First-principles data

otavite (CdCO3); DFT (PBE); lowest optical-branch frequency at the BZ center (negative for an imaginary mode) 93.44 cm^-1; average ε_∞ 3.322; n_∞ (orientational average) 1.823; extraordinary minus ordinary refractive index -0.254; vs observed: refractive index 1.605 (at 589 nm, along c, tabulated mineral optical data)
CuIrNiAl (R3m); SevenNet-l3i5 (machine-learned potential); lowest optical-branch frequency at the BZ center (negative for an imaginary mode) 80.66 cm^-1
Co2ZrTiO6 (R3); SevenNet-l3i5 (machine-learned potential); lowest optical-branch frequency at the BZ center (negative for an imaginary mode) 126.2 cm^-1
CoGaAl (F-43m); DFT (PBEsol); lowest optical-branch frequency at the BZ center (negative for an imaginary mode) 217.9 cm^-1
HgMgSeTe (R3m); DFT (PBE) (remark: doubtful); lowest optical-branch frequency at the BZ center (negative for an imaginary mode) 18.79 cm^-1
MgZnO2 (R-3m), +1% uniaxial strain along [11-20], other dimensions held; rigid-ion Morse (force field); lowest optical-branch frequency at the BZ center (negative for an imaginary mode) 118.2 cm^-1
SnTiSi2O8 (#115); DFT (LDA); lowest optical-branch frequency at the BZ center (negative for an imaginary mode) -118.8 cm^-1
Na3PSe4 (#217), on the lattice of Na3SbSe4; DFT (LDA); lowest optical-branch frequency at the BZ center (negative for an imaginary mode) 59.09 cm^-1
V2Cl3Br3, two-dimensional structure, on the lattice of Ti2Cl3Br3; DFT (PBE); lowest optical-branch frequency at the BZ center (negative for an imaginary mode) 69.03 cm^-1
Zn6SSe5 (#156); Stillinger-Weber (force field); lowest optical-branch frequency at the BZ center (negative for an imaginary mode) 39.12 cm^-1
C15 ScAl2 (Fd-3m); DFT (r2SCAN); lowest optical-branch frequency at the BZ center (negative for an imaginary mode) 175.3 cm^-1
KMgLaWO6 (F-43m); PET-OMAD-S+D3(BJ) (machine-learned potential); lowest optical-branch frequency at the BZ center (negative for an imaginary mode) -170.0 cm^-1
In4PAs3 (Cmm2), +3.6% biaxial strain in the (100) plane; DFT (PBE); lowest optical-branch frequency at the BZ center (negative for an imaginary mode) 50.60 cm^-1
Nb2TaPO10 (#81); PET-OMat-S+D3(BJ) (machine-learned potential); lowest optical-branch frequency at the BZ center (negative for an imaginary mode) 56.80 cm^-1
MoZrSe4 (P-6m2), +2% biaxial strain in the (0001) plane, other dimensions held; GFN1-xTB (tight binding) (remark: doubtful: it relaxed to a cell whose proportions differ from the given one's by over 8%); lowest optical-branch frequency at the BZ center (negative for an imaginary mode) 10.01 cm^-1
Zn2SeTe (#160), +0.5% biaxial strain in the (0001) plane; Stillinger-Weber (force field); lowest optical-branch frequency at the BZ center (negative for an imaginary mode) 76.13 cm^-1
hcp Li (#194), -1% uniaxial strain along [11-20]; DFT (PBE); lowest optical-branch frequency at the BZ center (negative for an imaginary mode) 99.53 cm^-1
fluorite-type CuAl2, at 20 GPa; PBE+D3; lowest optical-branch frequency at the BZ center (negative for an imaginary mode) 340.3 cm^-1
TiAsCl (#156); DFT (LDA); lowest optical-branch frequency at the BZ center (negative for an imaginary mode) 157.0 cm^-1
MoWO6, two-dimensional structure; DFT (PBEsol); lowest optical-branch frequency at the BZ center (negative for an imaginary mode) 60.78 cm^-1
CuAuI2 (#156); DFT (PBE); lowest optical-branch frequency at the BZ center (negative for an imaginary mode) 17.71 cm^-1
V2Ti5C2N5 (#160); PET-OMAD-S (machine-learned potential); lowest optical-branch frequency at the BZ center (negative for an imaginary mode) 105.2 cm^-1
AuGaTe2 (R3m); DFT (PBE); lowest optical-branch frequency at the BZ center (negative for an imaginary mode) 45.66 cm^-1
B2 CuPd (Pm-3m), +2% biaxial strain in the (001) plane, other dimensions held; AM05; lowest optical-branch frequency at the BZ center (negative for an imaginary mode) 196.4 cm^-1
MnGeO3 (R3c); rigid-ion Morse (force field) (remark: doubtful); lowest optical-branch frequency at the BZ center (negative for an imaginary mode) 10.83 cm^-1
Al3Cu2 (#164), +0.8% biaxial strain in the (0001) plane; PET-OMat-S (machine-learned potential); lowest optical-branch frequency at the BZ center (negative for an imaginary mode) 110.8 cm^-1
Zr3SiGe2O12 (P2); MACE-MPA-0 (machine-learned potential); lowest optical-branch frequency at the BZ center (negative for an imaginary mode) -25.90 cm^-1
GeSi5N8 (#82); DFT (r2SCAN); lowest optical-branch frequency at the BZ center (negative for an imaginary mode) 231.8 cm^-1
CoHfSi (#216); MACE-MPA-0 (machine-learned potential); lowest optical-branch frequency at the BZ center (negative for an imaginary mode) 197.2 cm^-1
VMoC2 (#166); PET-OMat-S (machine-learned potential); lowest optical-branch frequency at the BZ center (negative for an imaginary mode) -61.59 cm^-1
1T-HfSe2 (P-3m1); optB88-vdW; lowest optical-branch frequency at the BZ center (negative for an imaginary mode) 91.83 cm^-1
Ge3C (#186); PET-OMat-S (machine-learned potential); lowest optical-branch frequency at the BZ center (negative for an imaginary mode) 55.78 cm^-1